Computed values

Ga16BiSe15 (P3m1) was studied in vdW-DF (remark: doubtful), where its largest spin moment on one atom equals 0.136 μB. Ba3CaFe2O9 (P-3m1) was studied in PBEsol+U, where its largest spin moment on one atom equals 3.076 μB. Within HSE06+D3(BJ), a sheet of Pt2S3Se3V (#8) (thickness of 2 layers) is found to have a largest spin moment on one atom of 1.308 μB. Within HSE06 hybrid DFT, the Cs2F6FeRb (110) surface (#225) (film thickness 6.5 Å) is found to have a largest spin moment on one atom of 4.230 μB. FeMn2O6Ta (#146) was studied in r2SCAN meta-GGA, where its largest spin moment on one atom equals 4.282 μB. F5NiSc (#15) was studied in r2SCAN meta-GGA (remark: not the ground state), where its largest spin moment on one atom equals 1.764 μB. Within r2SCAN meta-GGA, the (001) surface of UCrO4 (P21/c) (5.3 Å film) (remark: doubtful) is found to have a largest spin moment on one atom of 2.814 μB. Within r2SCAN meta-GGA, substitutional ruthenium on the tin site in cadmium orthostannate (#55) (1-in-4 replacement) (remark: doubtful: differences from other cells or methods may come from unequal k-meshes, smearings or other settings) is found to have a largest spin moment on one atom of 1.297 μB. the Cl6MnSnTl2 (11-20) surface (#148) (film thickness 11.1 Å) was studied in DFT (PBEsol) (remark: not the ground state), where its largest spin moment on one atom equals 4.337 μB. the NaS2Tb (11-20) surface (#166) (film thickness 4.0 Å) was studied in PBEsol+SOC, where its largest spin moment on one atom equals 5.727 μB and its largest orbital moment on one atom, in size equals 1.264 μB. Within HISS, CoNi3 (#139) is found to have a largest spin moment on one atom of 2.278 μB. As measured, CoNi3 (alloy, Fm-3m) has an ordered moment of 1.9 μB (for Co, neutron diffuse scattering). Within r2SCAN+rVV10, the Al2MnV (110) surface (#216) (film thickness 8.3 Å) (remark: doubtful) is found to have a largest spin moment on one atom of 3.362 μB.